CdZn2S3 (cadmium zinc sulfide) (#44) by Stillinger-Weber (force field) → volume per atom 21.3 Å3/atom
WSeTe (P63mc), -2.25% biaxial strain in the (0001) plane by r2SCAN+D3(BJ)-ATM → volume per atom 22.3 Å3/atom
SnGe4Si (#156), under biaxial strain of -2.25% in the (11-20) plane by GFN1-xTB (tight binding) → volume per atom 24.5 Å3/atom
rock-salt SrS (Fm-3m), +2% uniaxial strain along [001] by PBEsol+D3(BJ) → volume per atom 26.0 Å3/atom [expt.: unstrained SrS (Fm-3m): volume 27.14 Å³/atom (diffraction)]
AgCu2Sn intermetallic (#38), under biaxial strain of -0.75% in the (100) plane by PBEsol → volume per atom 15.3 Å3/atom
LaLuTaNbO8 (#3), under biaxial strain of +2% in the (010) plane by MACE-MPA-0 (machine-learned potential) → volume per atom 13.4 Å3/atom
BAs (#194) by PBEsol → volume per atom 12.2 Å3/atom [expt.: BAs (F-43m): volume 13.63 Å³/atom (diffraction)]
InGa2AlSb4 (R3m) by PBE → volume per atom 31.7 Å3/atom